DFT results

When Zn2CdHgS3Se (Pm) (-1.2% biaxial strain in the (001) plane) is calculated with HSE, the lattice constant a is 6.568 Å, the lattice constant b is 3.964 Å, the lattice constant c is 7.122 Å, the density is 5.543 g/cm³, the mean distance to the nearest neighbour is 2.413 Å and the shortest distance from Cd to its first shell of neighbours is 2.538 Å. When Sc4La3BiO12 (P1) (-1% biaxial strain in the (001) plane) is calculated with r²SCAN, the lattice constant a is 5.686 Å, the lattice constant b is 5.690 Å, the lattice constant c is 10.02 Å, the density is 6.239 g/cm³, the mean distance to the nearest neighbour is 2.129 Å and the shortest distance from O to its first shell of neighbours is 2.027 Å. When B2AsSb (P-4m2) (-1.5% uniaxial strain along [001]) is calculated with r²SCAN, the lattice constant a is 3.561 Å, the lattice constant c is 4.968 Å, the density is 5.755 g/cm³, the mean distance to the nearest neighbour is 2.143 Å, the shortest distance from B to its first shell of neighbours is 2.114 Å and the longest distance from B to its first shell of neighbours is 2.231 Å. When SrHg2Al2 (I4/mmm) is calculated with r²SCAN, the lattice constant a is 4.374 Å, the lattice constant c is 12.22 Å, the density is 7.711 g/cm³ and the mean distance to the nearest neighbour is 2.858 Å. We ran r²SCAN on HfNbSi2C4 (P3m1) (-0.75% biaxial strain in the (0001) plane) and found that its lattice constant a is 3.248 Å, its lattice constant c is 10.99 Å, its density is 6.213 g/cm³, its mean distance to the nearest neighbour is 1.967 Å, its shortest distance from C to its first shell of neighbours is 1.878 Å and its longest distance from C to its first shell of neighbours is 2.084 Å. When ScAlCO (P6_3mc) (-0.8% uniaxial strain along [1-100]) is calculated with r²SCAN, the lattice constant a is 3.230 Å, the lattice constant c is 10.21 Å, the density is 3.582 g/cm³, the mean distance to the nearest neighbour is 1.946 Å, the shortest distance from C to its first shell of neighbours is 2.027 Å and the longest distance from C to its first shell of neighbours is 2.036 Å. In the lab, unstrained LiO (P63/mmc) shows a = 3.142, c = 7.65 Å (experimental geometry quoted from Föppl). In the lab, unstrained LiO (hexagonal, P63/mmc) shows a density of 2.31 g/cm³ (298 K). When hexagonal LiO (P63/mmc) (-1% biaxial strain in the (11-20) plane) is calculated with r²SCAN, the lattice constant a is 3.092 Å, the lattice constant c is 7.519 Å, the density is 2.431 g/cm³, the mean distance to the nearest neighbour is 1.772 Å, the shortest distance from O to its first shell of neighbours is 1.526 Å and the longest distance from O to its first shell of neighbours is 1.526 Å. When CaO (Fm-3m) is measured, a = 4.81 Å (face-centred cubic) and the density is 3.35 g/cm³ (theoretical density). When CaO is calculated with r²SCAN, the lattice constant a is 4.795 Å, the density is 3.379 g/cm³, the mean distance to the nearest neighbour is 2.397 Å, the shortest distance from O to its first shell of neighbours is 2.397 Å and the longest distance from O to its first shell of neighbours is 2.397 Å. When Ga4Al2PSb5 (P3m1) is calculated with r²SCAN, the lattice constant a is 4.275 Å, the lattice constant c is 20.93 Å, the density is 4.875 g/cm³ and the mean distance to the nearest neighbour is 2.583 Å. We ran HSE on Cs2KIrO6 (Fm-3m) and found that its lattice constant a is 9.054 Å, its density is 5.308 g/cm³ and its mean distance to the nearest neighbour is 2.200 Å. When Ti2CuAg3 (P-6m2) (+0.75% biaxial strain in the (11-20) plane) is calculated with r²SCAN, the lattice constant a is 4.576 Å, the lattice constant c is 5.366 Å, the density is 8.298 g/cm³, the mean distance to the nearest neighbour is 2.605 Å, the shortest distance from Cu to its first shell of neighbours is 2.628 Å and the longest distance from Cu to its first shell of neighbours is 2.959 Å. In experiments on Na2S (Fm-3m), a = 6.539 Å (antifluorite) and the density is 1.856 g/cm³ (cubic, 287 K). When antifluorite Na2S is calculated with GGA-PBEsol, the lattice constant a is 6.507 Å, the density is 1.882 g/cm³ and the mean distance to the nearest neighbour is 2.817 Å. When GeSiO4 (Cmmm) (at 8 GPa) is calculated with r²SCAN, the lattice constant a is 5.985 Å, the lattice constant b is 6.044 Å, the lattice constant c is 2.760 Å, the density is 5.478 g/cm³, the mean distance to the nearest neighbour is 1.787 Å and the shortest distance from Ge to its first shell of neighbours is 1.844 Å. When In3Al3P2Sb4 (P3m1) (at 6 GPa) is calculated with r²SCAN, the lattice constant a is 4.203 Å, the lattice constant c is 20.87 Å, the density is 5.067 g/cm³, the mean distance to the nearest neighbour is 2.519 Å, the shortest distance from Al to its first shell of neighbours is 2.327 Å and the longest distance from Al to its first shell of neighbours is 2.602 Å. We ran r²SCAN on MgCuAl (Imma) and found that its lattice constant a is 5.132 Å, its lattice constant b is 5.209 Å, its lattice constant c is 6.988 Å, its density is 4.083 g/cm³, its mean distance to the nearest neighbour is 2.645 Å and its mean distance from Cu to its 12 nearest neighbours is 2.765 Å. We ran r²SCAN on CrAl4 (Im-3m) and found that its lattice constant a is 5.663 Å, its density is 2.925 g/cm³ and its mean distance to the nearest neighbour is 2.452 Å. We ran r²SCAN on InGaAl6N8 (P3m1) and found that its lattice constant a is 3.164 Å, its lattice constant c is 20.54 Å, its density is 4.276 g/cm³ and its mean distance to the nearest neighbour is 1.906 Å. When RbAlO2 (I-42d) is calculated with HSE, the lattice constant a is 5.609 Å, the lattice constant c is 7.914 Å, the density is 3.854 g/cm³ and the mean distance to the nearest neighbour is 2.061 Å. We ran r²SCAN on Ca3WO6 (C2/m) and found that its lattice constant a is 9.716 Å, its lattice constant b is 5.713 Å, its lattice constant c is 5.662 Å, its density is 5.080 g/cm³, its mean distance to the nearest neighbour is 2.037 Å and its β of the conventional cell is 123.7 °. Experimentally, PdAl (Pm-3m) has a = 3.036 Å (β) and a density of 7.812 g/cm³ (cubic, phase stable above 1128 K, X-ray). We ran r²SCAN on B2 PdAl and found that its lattice constant a is 3.052 Å, its density is 7.795 g/cm³, its mean distance to the nearest neighbour is 2.643 Å, its shortest distance from Pd to its first shell of neighbours is 2.643 Å and its longest distance from Pd to its first shell of neighbours is 2.643 Å. When AlSeH (P1) is calculated with r2SCAN+D3(BJ), the lattice constant a is 3.739 Å, the lattice constant b is 3.740 Å, the density is 2.768 g/cm³, the mean distance to the nearest neighbour is 1.877 Å and the mean distance from Se to its 3 nearest neighbours is 2.443 Å. We ran r²SCAN on BaCaOS (P6_3mc) and found that its lattice constant a is 4.296 Å, its lattice constant c is 12.99 Å, its density is 3.606 g/cm³ and its mean distance to the nearest neighbour is 2.409 Å. When In5GaP4Sb2 (C222) (+1% uniaxial strain along [010]) is calculated with HSE, the lattice constant a is 6.017 Å, the lattice constant b is 18.31 Å, the lattice constant c is 6.017 Å, the density is 5.067 g/cm³, the mean distance to the nearest neighbour is 2.552 Å and the shortest distance from In to its first shell of neighbours is 2.577 Å. In the lab, Se (P3121) shows a = 4.364 Å (300 K) and a density of 4.8 g/cm³ (grey, 298 K). We ran r2SCAN+D3(BJ) on trigonal Se and found that its lattice constant a is 4.326 Å, its lattice constant c is 5.022 Å, its density is 4.835 g/cm³, its mean distance to the nearest neighbour is 2.383 Å, its shortest distance from Se to its first shell of neighbours is 2.383 Å and its longest distance from Se to its first shell of neighbours is 2.383 Å.